Computed values

Crystal, Symmetry, System, Functional, Cell volume per atom [A^3/atom], lab value
EuGaO3, C2/m, -1.6% uniaxial strain along [100], PBEsol, 14, -
ZrTaNb2N4, P-6m2, -1.5% uniaxial strain along [0001], rev-vdW-DF2, 11, -
Cu4Zn4AsP3, P-43m, -, PBE, 16, -
BaSrHf2O6, Amm2, -, PBEsol, 14, -
Hf2PtNiSn2, R3m, -, PBEsol, 20, -
CdRuPAs, R3m, -, PBE, 22, -
Bi2YLuO6, P3m1, -, SevenNet-l3i5 (machine-learned potential), 15, -
Cu, -, -, PET-OMat-S (machine-learned potential), 12, volume 11.81 Å³/atom (diffraction)
CuAu-ordered In0.5Ga0.5P, P-4m2, +0.75% uniaxial strain along [110], GFN1-xTB (tight binding), 24, -
FeMg3S8, R-3, -4.5% biaxial strain in the (11-20) plane, PET-OMat-S (machine-learned potential), 16, -
Fe8Co7Ni, P4/mmm, -1% biaxial strain in the (001) plane, PBE, 11, -
CsCuO, Cmcm, -, PBE, 28, volume 25.60 Å³/atom (diffraction)
2H-SiC, P6_3mc, -0.5% uniaxial strain along [11-20], EDIP (force field), 10, unstrained SiC (P63mc): volume 10.34 Å³/atom (diffraction)
Li2AuAgSn2, P-6m2, -, RPBE+D3, 20, -
K2PtH4, I4/mmm, -, PBEsol, 18, -
Cs2RbPb3I9, P-3m1, -, r²SCAN, 51, -
Sn2Ge2S7Se, P3m1, -, PET-OMat-S+D3(BJ) (machine-learned potential), 22, -
ordered Ge0.2Si0.8C, R3m, -, PET-OMat-S (machine-learned potential), 11, -
ordered In0.75Ga0.25N, P3m1, +1.2% biaxial strain in the (10-10) plane, vdW-DF-cx, 15, -
CoAgSi2, Pmn21, -, MACE-MPA-0 (machine-learned potential), 14, -
MnTlNiO4, Imma, -, PBE+U, 12, -
Mg3Zn3SSe5, Cm, -, LDA, 23, -
Cd2AsBr, R3m, -, SevenNet-l3i5+D3(BJ) (machine-learned potential), 31, -
Al3BAs4, P-43m, -, r²SCAN+D4, 20, -
Si7C, C2/m, +2.25% biaxial strain in the (001) plane, PBEsol, 18, -
P, Cmce, -, r²SCAN+D3(BJ), 19, "volume 19.03 Å³/atom (293 K, diffraction)"
CaBiI, Fmmm, at 4 GPa, PBE, 31, -
SnSi2O6, C222, at 7.5 GPa, r²SCAN, 15, -
InBP2, R3m, -, PW91, 19, -
thenardite-type Ag2SO4, -, -, MACE-MPA-0+D3(BJ) (machine-learned potential), 14, volume 13.40 Å³/atom (diffraction)
Ti2CN, P4/mmm, -1.6% uniaxial strain along [100], GFN1-xTB (tight binding), 9, -
α-Ga, -, -2.4% biaxial strain in the (001) plane, RPBE, 21, unstrained Ga (Cmce): volume 19.47 Å³/atom (diffraction)